{"compound": "fluorite-type Al₂Cu", "space_group": "Fm-3m", "system": "biaxial ε_∥ = -0.5%, (111) plane", "method": "PBEsol", "lattice parameter along the a axis [Å]": 5.718, "volumetric mass density [g/cm^3]": 4.175, "mean nearest-neighbor separation [Å]": 2.473, "shortest bond length from Cu to its first coordination sphere [Å]": 2.473, "maximum first-shell Cu–neighbour separation r_max [Å]": 2.484, "out-of-plane strain ε_⊥ for the (111) orientation [%]": 0.369, "experimental value": "unstrained Al2Cu (θ, tetragonal, I4/mcm): density = 4.34 g/cm³"}
{"compound": "GdNi4C", "space_group": "P6/mmm", "method": "PBE+U", "maximum local spin moment [μ_B]": 6.920}
{"compound": "TaNbO₅ (tantalum niobium oxide)", "space_group": "Pmn2₁", "system": "-3% [001] uniaxial strain", "method": "PBEsol", "V/N [Å³/atom]": 13.7}
{"compound": "Pb₄Te₃Se", "space_group": "Pm-3m", "system": "lattice parameters set to Ba₄Te₃Se values", "method": "PBEsol", "remark": "without LO-TO splitting", "top zone-centre optical mode [cm-1]": 54}
{"compound": "Sr2Pt5Cd5", "space_group": "P-6m2", "method": "PET-OMat-S (machine-learned potential)", "bulk elastic modulus [GPa]": 81}
{"compound": "TaVSn₂S₆TeSe", "space_group": "P3m1", "system": "biaxial ε_∥ = +0.8%, (0001) plane", "method": "rVV10", "density of electronic states g(E) within roughly 0.4 eV on either side of the Fermi level [states/eV per atom]": 0.411, "spin polarization P close to the Fermi level [%]": 38.77, "maximum local spin moment [μ_B]": 1.173, "elastic strain energy [meV/atom]": 1.276, "mean in-plane normal stress in the tension-positive convention [GPa]": 1.041}
{"compound": "Mo₂SSe₂Te", "space_group": "P3m1", "system": "biaxial ε_∥ = +1.5%, (0001) plane", "method": "rev-vdW-DF2", "lattice parameter along the a axis [Å]": 3.373, "lattice constant c [Å]": 12.98, "volumetric mass density [g/cm^3]": 6.613, "mean nearest-neighbor separation [Å]": 2.545, "shortest bond length from S to its first coordination sphere [Å]": 2.452, "maximum first-shell S–neighbour separation r_max [Å]": 2.452}
{"compound": "CrZnTe₂ (chromium zinc telluride)", "space_group": "R-3m", "method": "HSE06", "remark": "not the ground state", "calculated band gap [eV]": 0.00}
{"compound": "aluminum antimonide", "method": "SCAN", "orientationally averaged effective hole mass (harmonic average) [m_e]": 0.188, "experimental value": "hole mass = 0.4 m_e (mean value)"}
{"compound": "TaSnSe₄ (tantalum tin selenide)", "space_group": "P2/m", "system": "+4.5% strain along [001], no Poisson relaxation", "method": "PBE+D3(BJ)", "density of states at the Fermi energy [states/eV per atom]": 0.519, "elastic strain energy [meV/atom]": 15.07, "σ_uniaxial (tensile > 0) [GPa]": 4.164}
{"compound": "SrBiFeMnO6", "space_group": "R3", "system": "-3% uniaxial strain along [0001]", "method": "PBE", "average lateral strain [%]": 0.678}
{"compound": "InGaAlP₃ (indium gallium aluminum phosphide)", "space_group": "Imm2", "method": "HSE06@PBE", "calculated band gap [eV]": 2.22}
{"compound": "MgTe3", "space_group": "P-421m", "system": "-3% biaxial strain in the (001) plane", "method": "PBEsol", "remark": "without LO-TO splitting", "top zone-centre optical mode [cm-1]": 264}
{"compound": "CoCu3", "space_group": "Cmmm", "method": "BLYP", "remark": "doubtful: it includes the strain energy of another functional's geometry", "enthalpy of formation [eV per atom]": 0.16}
{"compound": "epsilon-indium monoselenide", "system": "biaxial ε_∥ = -1%, (0001) plane", "method": "PBE+D3(BJ)", "elastic strain energy [meV/atom]": 1.747, "mean in-plane normal stress in the tension-positive convention [GPa]": -0.804}
{"compound": "GeSnS2Se2", "system": "sheet, -2.4% biaxial strain in its plane", "method": "PBEsol", "remark": "without LO-TO splitting", "top zone-centre optical mode [cm-1]": 362}
{"compound": "alpha-PbO", "space_group": "P4/nmm", "method": "HSE06@PBE", "calculated band gap [eV]": 2.01, "experimental value": "band gap = 1.94 eV (300 K, optical absorption)"}
{"compound": "W3MoSe8", "space_group": "P-6m2", "method": "rVV10", "remark": "doubtful", "volumetric mass density [g/cm^3]": 8.284}
{"compound": "Mo₂S₃Se", "system": "ultrathin sheet, -0.75% uniaxial strain along the shortest lattice vector", "method": "PBE", "remark": "doubtful", "orientationally averaged effective hole mass (harmonic average) [m_e]": 0.605}
{"compound": "brannerite-type CdV2O6", "space_group": "C2/m", "method": "PBEsol", "orientationally averaged effective hole mass (harmonic average) [m_e]": 1.086}
{"compound": "Sn2GeSiO8", "space_group": "Pm", "method": "LDA", "orientationally averaged effective hole mass (harmonic average) [m_e]": 1.521}
{"compound": "CaV₄O₈ (calcium vanadium oxide)", "space_group": "R-3m", "method": "CHGNet 0.3.0 (machine-learned potential)", "V/N [Å³/atom]": 13.4}
{"compound": "VWS₂Se₂", "system": "ultrathin sheet", "method": "PBEsol", "electron work function [eV]": 5.59}
{"compound": "TlGaBi₂ intermetallic", "space_group": "P-4m2", "system": "lattice parameters set to InGaBi₂ values", "method": "PBE", "remark": "doubtful", "density of electronic states g(E) within roughly 0.2 eV on either side of the Fermi level [states/eV per atom]": 0.289}